{"formula": "NiAs-type AlAs", "sg": "P63/mmc", "xc": "r2SCAN+SOC", "D(E) averaged from about 0.4 eV below to about 0.4 eV above EF [states/eV per atom]": 0.189}
{"formula": "D0c AlPt₃", "case": "Sb-on-Al substitution (SbAl), 1 of 8 replaced", "xc": "hybrid DFT (HSE06)", "D(E) averaged from about 0.4 eV below to about 0.4 eV above EF [states/eV per atom]": 0.386}
{"formula": "Cu2SiTe3", "sg": "Cm", "case": "neutral Cu-on-Si antisite, 30-atom cell", "xc": "r2SCAN+SOC", "D(E) averaged from about 0.4 eV below to about 0.4 eV above EF [states/eV per atom]": 0.321}
{"formula": "SSe₃TaW", "sg": "P6̄m2, no. 187", "case": "neutral vacancy on the Se sublattice (VSe) (site 2 of 3), 36-atom supercell", "xc": "OFR2", "D(E) averaged from about 0.4 eV below to about 0.4 eV above EF [states/eV per atom]": 0.327}
{"formula": "Ba2SrGa", "sg": "P4/mmm", "case": "Rb substituting for Ba, 1 in 16", "xc": "DFT (PBEsol)", "D(E) averaged from about 0.4 eV below to about 0.4 eV above EF [states/eV per atom]": 1.028}
{"formula": "Au₄Ag₇ intermetallic", "sg": "P6̄m2, no. 187", "xc": "r2SCAN+SOC", "D(E) averaged from about 0.4 eV below to about 0.4 eV above EF [states/eV per atom]": 0.269}
{"formula": "Mg₈Pt₂Bi₃ intermetallic", "sg": "Cmmm, no. 65", "case": "neutral vacancy on the Bi sublattice (VBi) (11-fold site), 26-atom supercell", "xc": "hybrid DFT (HSE06)", "D(E) averaged from about 0.4 eV below to about 0.4 eV above EF [states/eV per atom]": 0.284}
{"formula": "Y2RuAgC", "sg": "P4/mmm", "case": "S substituting for C, 1 in 6", "xc": "HSEsol", "D(E) averaged from about 0.4 eV below to about 0.4 eV above EF [states/eV per atom]": 0.339}
{"formula": "yttrium osmium nickel germanide (Y₂OsNiGe₄)", "sg": "Pm, no. 6", "xc": "DFT (PBEsol)", "D(E) averaged from about 0.4 eV below to about 0.4 eV above EF [states/eV per atom]": 0.503}
{"formula": "scandium zirconium tin carbide (ScZrSnC)", "sg": "P6̄m2, no. 187", "case": "neutral Sc-on-Zr antisite (ScZr), 32-atom supercell", "xc": "DFT (PBEsol)", "D(E) averaged from about 0.4 eV below to about 0.4 eV above EF [states/eV per atom]": 0.358}
{"formula": "MgScGa intermetallic", "sg": "P31m, no. 157", "case": "Si-on-Ga substitution (SiGa) (next to 6 Mg and 3 Sc), 1 of 9 replaced", "xc": "DFT (PBEsol)", "D(E) averaged from about 0.4 eV below to about 0.4 eV above EF [states/eV per atom]": 0.549}
{"formula": "Co₂NiCuAl₄ intermetallic", "sg": "P4mm, no. 99", "xc": "DFT (PBEsol)", "D(E) averaged from about 0.4 eV below to about 0.4 eV above EF [states/eV per atom]": 0.400, "near-EF spin polarization [%]": 1.44, "largest on-site spin moment [μB]": 0.251}
{"formula": "4H-Ag", "xc": "AM05", "D(E) averaged from about 0.4 eV below to about 0.4 eV above EF [states/eV per atom]": 0.286}
{"formula": "gold antimonide (Au₃Sb₂)", "sg": "Ibam, no. 72", "xc": "hybrid DFT (HSE06)", "D(E) averaged from about 0.4 eV below to about 0.4 eV above EF [states/eV per atom]": 0.343}
{"formula": "CCo₄N", "sg": "Fdd2, no. 43", "xc": "LAK", "D(E) averaged from about 0.4 eV below to about 0.4 eV above EF [states/eV per atom]": 0.896}
{"formula": "L10 CoPt", "sg": "P4/mmm", "xc": "DFT (LDA)", "D(E) averaged from about 0.4 eV below to about 0.4 eV above EF [states/eV per atom]": 1.268, "near-EF spin polarization [%]": -47.97, "largest on-site spin moment [μB]": 1.745, "experiment": "ordered moment 1.7 μB (for Co, on a powder)"}
{"formula": "Au3AgSn3", "sg": "R-3", "xc": "DFT (PBEsol)", "D(E) averaged from about 0.4 eV below to about 0.4 eV above EF [states/eV per atom]": 0.347, "Hill-averaged shear modulus GH [GPa]": 10.74, "aggregate Young's modulus Y (VRH) [GPa]": 30.57, "elastic constant C11 [GPa]": 100.4, "elastic constant C12 [GPa]": 71.63, "elastic constant C13 [GPa]": 39.09}
{"formula": "tin sulfide (SnS)", "sg": "Amm2, no. 38", "xc": "r2SCAN+rVV10", "D(E) averaged from about 0.4 eV below to about 0.4 eV above EF [states/eV per atom]": 0.049}
{"formula": "TiW₂Mo₄Al intermetallic", "sg": "R3̄m, no. 166", "case": "Ta-on-Mo substitution (TaMo) (next to 1 Al, 3 Ti and 4 W), 1 of 16 replaced", "xc": "DFT (r2SCAN)", "D(E) averaged from about 0.4 eV below to about 0.4 eV above EF [states/eV per atom]": 0.768}
{"formula": "Ca₅Pd₂ intermetallic", "sg": "P1̄, no. 2", "case": "Ta-on-Ca substitution (TaCa) (4-fold site), 1 of 20 replaced", "xc": "r2SCAN+rVV10+SOC", "D(E) averaged from about 0.4 eV below to about 0.4 eV above EF [states/eV per atom]": 0.694}
{"formula": "hafnium tungsten titanium oxide (HfWTi₂O₈)", "sg": "Cmmm, no. 65", "xc": "MS-B86bl", "D(E) averaged from about 0.4 eV below to about 0.4 eV above EF [states/eV per atom]": 0.522}
{"formula": "MgLaCuGa2", "sg": "I-4m2", "case": "Pb substituting for Mg, 1 in 5", "xc": "DFT (PBEsol)", "D(E) averaged from about 0.4 eV below to about 0.4 eV above EF [states/eV per atom]": 0.427}
{"formula": "MnCu₂Ga intermetallic", "sg": "P4/mmm, no. 123", "case": "neutral Cu-on-Mn antisite (CuMn), 32-atom supercell", "xc": "r2SCAN+rVV10", "D(E) averaged from about 0.4 eV below to about 0.4 eV above EF [states/eV per atom]": 0.345, "near-EF spin polarization [%]": -4.08, "net spin magnetic moment per cell [μB]": 3.421, "largest on-site spin moment [μB]": 3.806}
{"formula": "lanthanum silver copper germanide (La₂AgCu₄Ge₃)", "sg": "P4̄m2, no. 115", "case": "Ga-on-Ge substitution (GaGe) (4-fold site), 1 of 12 replaced", "xc": "HSEsol", "D(E) averaged from about 0.4 eV below to about 0.4 eV above EF [states/eV per atom]": 0.320}